C3H8ClNO2 (P212121): calculated and measured properties

Volume. Calculations give 10.26 Å³/atom with r²SCAN+rVV10. Measurements give 10.90 Å³/atom (diffraction).